compound  space group  case  functional  remark  result  experimental value
Ba2CoGe  Cm  -  hybrid DFT (HSE06)  -  computed E<sub>g</sub> 0.00 eV  -
cubic Ba1 Ca1 O6 Sn1 Ti1  F-43m  -  HISS  -  highest phonon frequency at q = 0 for the cell used in the calculation 863.5 1/cm  -
rhombohedral Ga1 S1  R-3m  ε_[11-20] = -3%, uniaxial  r2SCAN+D3(BJ)  -  computed E<sub>g</sub> 1.95 eV  Ga1 S1 (3-layer polytype, R-3m): band gap 2.55 eV (film, room-temperature photoluminescence)
anatase (TiO<sub>2</sub>)  -  -  DFT (r2SCAN)  -  elastic stiffness c44 51.43 GPa; VRH Poisson's ratio 0.355; longitudinal sound velocity v<sub>l</sub> (polycrystalline) 8.534 km/s; isotropic aggregate V<sub>S</sub> 4.050 km/s; Debye temperature from elastic wave velocities 601.7 K  TiO2 (phase not stated): longitudinal speed of sound 9.15 km/s (298 K), transverse speed of sound 5.13 km/s (298 K); TiO2 (rutile, P42/mnm): Poisson's ratio 0.28, Debye temperature 760 K
K2CdFCl3  Immm  -  SevenNet-l3i5 (machine-learned potential)  -  E<sub>form</sub> -1.87 eV atom⁻¹  -
GaAlN2  R3m  at 4 GPa  GW (G0W0@r2SCAN)  -  computed smallest direct gap 4.540 eV  -
hexagonal In1 Rb1 S4 Y2  P-6m2  -  hybrid DFT (HSE06)  -  computed smallest direct gap 3.078 eV  -
Al2Ga2P2AsSb  Pmm2  -  DFT (r2SCAN)  -  E<sub>form</sub> -0.47 eV atom⁻¹  -
orthorhombic Al1 Mg1 Ru1  Pmmm  -  HISS  -  wavenumber of the lowest-lying optical phonon at the Brillouin zone centre (negative if imaginary) 149.0 1/cm  -
tetragonal Ag1 Hf2 Zr1  P4/mmm  keeping the Hf<sub>2</sub>NbAg lattice  HISS  doubtful: it relaxed to a cell whose proportions differ from the given one's by over 8%  density of states N(E) averaged over approximately E<sub>F</sub> ± 0.2 eV 0.675 states/eV per atom; mean carrier speed at the Fermi energy 3.596 10⁵ m/s  -
monoclinic Cd1 N6  C2  -  DD-r2SCANH  -  computed smallest direct gap 4.955 eV  -
cubic Al1 N1  Fm-3m  -  PET-OMAD-S (machine-learned potential)  -  longitudinal sound velocity v<sub>l</sub> (polycrystalline) 11.55 km/s; isotropic aggregate V<sub>S</sub> 7.354 km/s; Debye temperature from elastic wave velocities 1190 K  Al1 N1 (P63mc): longitudinal speed of sound 10400 m/s (single crystal, thickness extensional mode), transverse speed of sound 6.396 km/s (single crystal, average of measured single-crystal elastic constants); Al1 N1 (wurtzite, P63mc): Debye temperature 1150 K
Cs2NaGaH6  Fm-3m  -  DFT (r2SCAN)  -  static k value 10.6  -
tetragonal Ag1 In1 Se4 Si1  I-4  -  DFT-PBEsol  -  B<sub>0</sub> 35 GPa  -
monoclinic S3 Zr1  P2<sub>1</sub>/m  ε_[100] = +2%, uniaxial  DFT (LDA)  -  computed E<sub>g</sub> 0.86 eV  unstrained S3 Zr1 (P21/m): band gap 2.0 eV (roughly, at an unstated temperature)
wurtzite ZnS  -  ε_[1-100] = +2.25%, uniaxial  SCAN0  -  computed smallest direct gap 4.339 eV  unstrained ZnS (2H, P63mc): band gap 3.91 eV (2 K, gap at Gamma)